| formula | space group | case | experimental value | method | remark | result |
|---|---|---|---|---|---|---|
| RbYCdN$_2$ | P222, orthorhombic | +2.4% biaxial strain parallel to (100) | - | vdW-DF | - | calculated E$_g$ 0.28 eV |
| corundum-type In2O3 | R-3c | +3.6% biaxial strain in the (0001) plane | unstrained In2O3 (corundum (α), R-3c): optical gap = 3.7 eV | HSE06@PBE | - | calculated E$_g$ 1.92 eV |
| ordered Sc$_{0.25}$Ga$_{0.5}$Al$_{0.25}$N | P3m1, trigonal | - | - | LDA | - | electron effective mass 0.24 mₑ |
| SiC | Imm2, orthorhombic | - | SiC (3C (zinc blende), F-43m): highest zone-centre phonon = 797.5 cm⁻¹ (292 K, FTIR reflectance) | PBE | without LO-TO splitting | highest optical phonon frequency at Γ 902 cm^-1 |
| ordered W$_{0.5}$Mo$_{0.5}$N | P6$_3$/mmc, hexagonal | +1.5% biaxial strain parallel to (0001) | - | r²SCAN | - | lowest optical-branch frequency at the BZ center (negative for an imaginary mode) 76.84 cm^-1 |
| tetragonal PbTiO$_3$ | - | +1.5% biaxial strain parallel to (100) | - | PBE0 | - | calculated lowest direct bandgap 4.411 eV |
| Ta3WSi2 | C2 | +3.6% shear strain between [001] and [010] | - | r²SCAN | - | average nearest-neighbor distance ⟨d$_{NN}$⟩ 2.560 Å; minimum first-shell distance around W 2.526 Å; maximum first-shell bond length around tungsten 3.309 Å |
| L12 TiZn$_3$ | - | - | - | PBEsol | without LO-TO splitting | highest optical phonon frequency at Γ 264 cm^-1 |
| CuBiO$_3$ | R$\bar{3}$c, rhombohedral | - | - | SevenNet-l3i5 (machine-learned potential) | - | mean atomic volume 13.9 Å3/atom |
| ordered Ge$_{0.75}$Si$_{0.25}$ | P$\bar{4}$m2, tetragonal | -1.5% axial strain in the [100] direction | - | PBE | - | lowest optical-branch frequency at the BZ center (negative for an imaginary mode) 84.75 cm^-1 |
| GeSb2SeTe3 | Imm2 | - | - | PET-OMAD-S (machine-learned potential) | without LO-TO splitting | highest optical phonon frequency at Γ 171 cm^-1 |
| ScGaO$_3$ | C2/m, monoclinic | - | - | PBEsol | - | calculated E$_g$ 3.25 eV |
| SnS$_2$ | - | 2D form, +4% uniaxial strain along the shortest lattice vector, other dimensions fixed | - | PBEsol | - | IP 6.85 eV |
| SnSi$_2$ | I$\bar{4}$m2, tetragonal | under biaxial strain of +1.6% in the (110) plane, other dimensions fixed | - | HSE06 | - | calculated lowest direct bandgap 0.946 eV |
| CaZrO$_3$ | Cm, monoclinic | - | - | GLLB-SC | doubtful | reciprocal of the direction-averaged inverse hole effective mass 3.628 mₑ |
| BaSnO$_2$S | P4/mmm, tetragonal | external pressure of 4 GPa | - | PBEsol | - | length of lattice vector a 4.194 Å; lattice constant c 4.884 Å; crystallographic density D$_x$ 6.188 g/cm^3; average nearest-neighbor distance ⟨d$_{NN}$⟩ 2.340 Å; minimum first-shell distance around Ba 2.965 Å; maximum first-shell bond length around barium 3.219 Å |
| Ta$_2$O$_5$ | Pmmn, orthorhombic | +1.5% biaxial strain parallel to (001) | unstrained Ta2O5 (Pmmm): volume = 12.73 Å³/atom (diffraction) | PET-OMat-S (machine-learned potential) | - | mean atomic volume 14.5 Å3/atom |
| ordered Na$_{0.5}$Li$_{0.5}$Pd$_3$ | C2/m, monoclinic | +2% biaxial strain parallel to (001) | - | PET-OMat-S (machine-learned potential) | - | strain energy 4.326 meV atom⁻¹; direction-averaged in-plane stress σ$_{ip}$ (positive for tension) 2.104 GPa |
| ordered Cd$_{0.2}$Hg$_{0.8}$Te | I$\bar{4}$m2, tetragonal | - | - | Stillinger-Weber (force field) | - | C$_{44}$ 18.58 GPa; VRH Poisson's ratio 0.338; polycrystalline longitudinal elastic wave velocity v$_l$ 2.871 km s⁻¹; shear sound speed (polycrystalline) 1.422 km s⁻¹; Debye temperature (elastic) 147.0 K |
| ordered In$_{0.125}$Ga$_{0.625}$Al$_{0.25}$Se | P3m1, trigonal | -1.5% biaxial strain parallel to (0001) | - | PBE+D3(BJ) | - | calculated E$_g$ 1.11 eV |
| NaCu$_3$O$_2$ | R$\bar{3}$m, rhombohedral | external pressure of 5 GPa | - | vdW-DF | - | calculated E$_g$ 1.28 eV |
| Y$_3$GaAs$_4$ | P3m1, trigonal | external pressure of 8 GPa | - | PBE | - | length of lattice vector a 4.644 Å; lattice constant c 11.19 Å; crystallographic density D$_x$ 5.057 g/cm^3; average nearest-neighbor distance ⟨d$_{NN}$⟩ 2.675 Å |
| TiPtSi | Pnma | +2% biaxial strain in the (010) plane | - | PET-MAD-S 1.6 (machine-learned potential) | - | strain energy 9.452 meV atom⁻¹; direction-averaged in-plane stress σ$_{ip}$ (positive for tension) 4.858 GPa |
| 1T-TiSe2 | P-3m1 | +1.6% biaxial strain in the (0001) plane | - | r2SCAN+rVV10 | without LO-TO splitting | highest optical phonon frequency at Γ 295 cm^-1 |
| CdSeMoO$_6$ | - | 2D form, +3% in-plane biaxial strain | - | r²SCAN | doubtful | electron effective mass 5.88 mₑ |
| ordered Na$_{0.5}$Li$_{0.5}$Cl | R$\bar{3}$m, rhombohedral | - | - | PBE+D3(BJ) | - | calculated lowest direct bandgap 5.629 eV |
| 4H-Ag | P6$_3$/mmc, hexagonal | - | volume = 18.04 Å³/atom (diffraction) | r²SCAN | - | mean atomic volume 17.3 Å3/atom |
| Mg$_3$CoGe$_2$O$_8$ | P2$_1$/c, monoclinic | - | - | PBE+U | - | mean atomic volume 11.3 Å3/atom |
| Mg$_2$HgS$_2$Se | Cm, monoclinic | - | - | LDA | - | low-frequency dielectric constant 9.6 |
| Si2GeO6 | C2 | -0.8% biaxial strain in the (010) plane | - | MACE-MPA-0 (machine-learned potential) | - | lowest optical-branch frequency at the BZ center (negative for an imaginary mode) 117.8 cm^-1 |
| RhPtO$_4$ | Pmmm, orthorhombic | -2.4% biaxial strain parallel to (001) | - | SevenNet-0 (machine-learned potential) | - | mean atomic volume 10.8 Å3/atom |
| Ti2MoCN2 | P-3m1 | +2.4% uniaxial strain along [1-100] | - | r²SCAN | - | DOS near E$_F$ (about ±0.4 eV) 0.396 states/eV per atom; strain energy 7.119 meV atom⁻¹; uniaxial stress σ (positive in tension) 9.804 GPa |